r²SCAN predicts that Ag2TeSe4 [Pbam] has a length of lattice vector a of 6.034 Å, a b-axis lattice constant of 14.62 Å and a cell parameter along the c axis of 3.979 Å.

optPBE-vdW gives Mg3Au2Zn2 [Cmmm] a formation energy from the elements of -0.36 eV per atom.

GGA-PBEsol predicts that Mg4Sc4CoNi [Cmmm] has a theoretical density of 3.346 g cm⁻³, an average distance from each atom to its closest neighbor of 2.858 Å, a length of lattice vector a of 4.457 Å, a b-axis lattice constant of 19.72 Å, a cell parameter along the c axis of 4.458 Å and a mean separation ⟨d⟩ between cobalt and its 8 closest neighbors of 2.680 Å.

GGA-PBEsol predicts that a (010) slab of Sr2Zn3O5 [Immm] (8.4 Å film) has a surface energy γ of 0.71 J m⁻².

rVV10 gives a sheet of Al2Se3 [P3m1] (1 layer) an electron band mass of 0.34 m₀.

HSEsol gives Rh5Cu [P4/mmm] a density of states within about 0.2 eV of the Fermi energy of 0.887 states/eV per atom.

HISS+SOC gives a (11-20) slab of CdSnO3 [R3c] (5.5 Å film) (remark: doubtful: it includes the strain energy of another functional's geometry) a surface energy γ of 1.18 J m⁻².

rVV10 predicts that the neutral palladium vacancy (site 2 of 2) in CaYPd6 [P-6m2] (24-atom cell) has a density of states within about 0.4 eV of the Fermi energy of 0.665 states/eV per atom.

HSE predicts that Bi substituting for Hf in SnHfSe3 [P-1] (1 in 6) has a calculated widest band gap in the vicinity of the Fermi level of 0.435 eV and a calculated energy separation between the highest filled and lowest empty states of 0.000 eV.

GGA-PBEsol gives La6PdPt3Ge4 [C2] a formation energy from the elements of -0.94 eV per atom.

r2SCAN+SOC predicts that a (001) slab of Hf2RuAu6 [C2/m] (6.2 Å film) has a density of states within about 0.2 eV of the Fermi energy of 0.633 states/eV per atom.

LDA predicts that potassium-site barium in Rb2KNbO4 [I-42m] (1 in 4) (remark: doubtful) has a M_tot per cell of 0.000 Bohr magnetons and a largest single-site spin moment (m_max) of 0.000 Bohr magnetons.

HSE gives a (010) slab of Rb2P2MnS6 [P21/c] (12.2 Å film) a VBM depth below vacuum of 5.14 eV.

r2SCAN+D3(BJ)-ATM gives Sb3Te2Se2 [C2/m] a calculated band gap of 0.00 eV.

Experiment gives La2NiTiO6 (P21/c) an ordered moment of 2.05 μB (for Ni, 1.5 K, neutron powder diffraction). r²SCAN predicts that La2NiTiO6 [R-3] (remark: not the ground state) has a harmonic mean of the directional hole effective masses of 0.895 m₀ and a largest single-site spin moment (m_max) of 1.661 Bohr magnetons.

HSE predicts that neutral nitrogen in an interstitial position in Nb5Mo5Si6 [P1] (32-atom cell, from the pure elements) (remark: doubtful: it includes the strain energy of another functional's geometry) has a formation energy of 1.06 eV.